{"formula": "Ag3Hg", "sg": "Pm-3m, #221", "case": "keeping the Ti3Hg lattice", "xc": "PBEsol", "bulk modulus B_0 [GPa]": 137}
{"formula": "ordered AlSe0.75S0.25", "sg": "Cm, #8", "case": "keeping the Ga4Se3S lattice", "xc": "r2SCAN+D3(BJ)", "harmonic mean of the directional hole effective masses [m_e]": 0.492}
{"formula": "ordered GaP0.25Sb0.75", "sg": "Pmm2, #25", "xc": "PET-OMAD-S (machine-learned potential)", "polycrystalline shear modulus in the Voigt-Reuss-Hill approximation [GPa]": 29.53, "polycrystalline Young's modulus (Hill) [GPa]": 75.03, "Hill-averaged Poisson ratio": 0.271, "empirically estimated Vickers hardness [GPa]": 4.458, "aggregate compressional wave velocity V_P [km/s]": 4.182, "polycrystalline transverse sound velocity [km/s]": 2.345}
{"formula": "NbSiC2", "sg": "P3m1, #156", "xc": "PBEsol", "a-axis lattice constant [Å]": 3.196, "c-axis lattice parameter [Å]": 10.94, "density [g/cm3]": 4.977, "average nearest-neighbor distance [Å]": 1.962, "minimum first-shell coordination distance d_min of Nb [Å]": 2.015, "longest center-to-vertex distance in the Nb coordination polyhedron [Å]": 2.169}
{"formula": "ordered Ga0.75Al0.25P", "sg": "Cm, #8", "case": "+2% biaxial strain parallel to (010), zero out-of-plane strain", "xc": "PBEsol", "harmonic mean of the directional hole effective masses [m_e]": 0.231, "strain energy [meV per atom]": 9.715, "average of the two in-plane principal stresses (tension taken as positive) [GPa]": 3.848}
{"formula": "Pb4SnSe5", "sg": "I4/mmm, #139", "xc": "revTPSS", "E_f [eV atom⁻¹]": -0.56}
{"formula": "ordered CdS0.5Se0.5", "sg": "P3m1, #156", "case": "pressurized to 1 GPa", "xc": "PBEsol", "lowest q = 0 optical phonon frequency ν_opt (minus sign if imaginary) [1/cm]": 36.23}
{"formula": "CdIn2GeO6", "sg": "P-6m2", "xc": "PBE", "D(E) averaged from about 0.2 eV below to about 0.2 eV above E_F [states/eV per atom]": 0.077}
{"formula": "TiBiFe2O6", "sg": "R3, #146", "xc": "CHGNet 0.3.0 (machine-learned potential)", "elastic tensor component C44 [GPa]": 29.96, "Hill-averaged Poisson ratio": 0.359, "aggregate compressional wave velocity V_P [km/s]": 4.980, "polycrystalline transverse sound velocity [km/s]": 2.337, "Debye temperature from elastic constants [K]": 340.8}
{"formula": "SrPbSiGeO6", "sg": "Pmmm, #47", "case": "+3% isotropic strain within the (001) plane", "xc": "PBEsol", "longest center-to-vertex distance in the O coordination polyhedron [Å]": 1.948, "perpendicular strain ε_⊥ along the (001) normal [%]": -1.286}
{"formula": "K3NaCu4Mo4N8", "sg": "I-4m2, #119", "xc": "RPBE", "calculated VBM–CBM gap [eV]": 0.00}
{"formula": "alpha-dicobalt silicide", "case": "magnetic ordering: ferromagnetic", "xc": "LDA", "net magnetization [Bohr magnetons per atom]": 0.23}
{"formula": "t-selenium", "measured": "volume 27.26 Å³/atom (diffraction)", "xc": "RPBE+D3", "remark": "doubtful: it relaxed to a cell whose proportions differ from the given one's by over 8%", "cell volume per atom [Å3/atom]": 28.0}
{"formula": "MoNbSe4", "sg": "P-6m2", "case": "-0.8% biaxial strain in the (0001) plane", "xc": "GFN1-xTB (tight binding)", "cell volume per atom [Å3/atom]": 18.5}
{"formula": "Ni6TlAlN2", "sg": "P4/mmm, #123", "case": "+0.75% isotropic strain within the (001) plane", "xc": "MACE-MPA-0 (machine-learned potential)", "strain energy [meV per atom]": 0.968, "average of the two in-plane principal stresses (tension taken as positive) [GPa]": 1.788}
{"formula": "RuNb3O8", "sg": "R-3, #148", "xc": "r2SCAN", "remark": "doubtful: the average over energy may be far from the value at the Fermi level itself, and can even change the other way", "D(E) averaged from about 0.4 eV below to about 0.4 eV above E_F [states/eV per atom]": 0.537}